Computed values

ZrMn4Al8 [I4/mmm]
functional: LDA
atomic volume: 13.5 Å^3/atom

ordered MgS$_{0.5}$Se$_{0.5}$ [P$\bar{4}$m2, #115], +0.8% [001] uniaxial strain
functional: PBEsol
atomic volume: 24.3 Å^3/atom

FeS [P63/mmc]
functional: LDA
atomic volume: 11.5 Å^3/atom
experiment: FeS (P-62c): volume = 15.11 Å³/atom (diffraction)

LiZrAu$_2$ [Fm$\bar{3}$m, #225], under an applied pressure of 2 GPa
functional: LAK
atomic volume: 18.4 Å^3/atom

silica (SiO$_2$) [P6$_3$22, #182]
functional: PBEsol+D3(BJ)
atomic volume: 14.7 Å^3/atom
experiment: SiO2 (P3221): volume = 12.54 Å³/atom (diffraction)

ordered Hf$_{0.25}$Ti$_{0.75}$Si$_2$ [C222, #21], under biaxial strain of -2.4% in the (001) plane
functional: PBE
atomic volume: 14.1 Å^3/atom

ordered GaAs$_{0.5}$Sb$_{0.5}$ [P3m1, #156]
functional: PBE
atomic volume: 27.2 Å^3/atom

ordered Sn$_{0.5}$Ge$_{0.5}$ [I$\bar{4}$m2, #119], under an applied pressure of 4 GPa
functional: GFN1-xTB (tight binding)
atomic volume: 19.3 Å^3/atom

tin ditelluride (SnTe$_2$) [Pa$\bar{3}$, #205]
functional: rSCAN
atomic volume: 36.7 Å^3/atom

TiWCN [P3m1, #156], -2% [0001] uniaxial strain
functional: PET-OMat-S (machine-learned potential)
atomic volume: 10.2 Å^3/atom

Fe$_2$Co [Fmmm, #69]
functional: PET-OMat-S (machine-learned potential)
atomic volume: 11.5 Å^3/atom

ordered GaSe$_{0.5}$S$_{0.5}$ [P6$_3$mc, #186]
functional: PBE+D3
atomic volume: 23.9 Å^3/atom

Au$_2$CdSnTe$_4$ [I$\bar{4}$2m, #121], under an applied pressure of 1 GPa
functional: PET-OMAD-S (machine-learned potential)
atomic volume: 32.0 Å^3/atom

ordered ZnS$_{0.5}$Se$_{0.5}$ [P3m1, #156]
functional: Stillinger-Weber (force field)
atomic volume: 21.4 Å^3/atom

B$_2$AsSb [R3m, #160], +1% [0001] uniaxial strain
functional: PBE
atomic volume: 16.5 Å^3/atom

RhCo$_4$Ni$_2$ [R3m, #160], under biaxial strain of -1.5% in the (0001) plane
functional: PBE
atomic volume: 11.3 Å^3/atom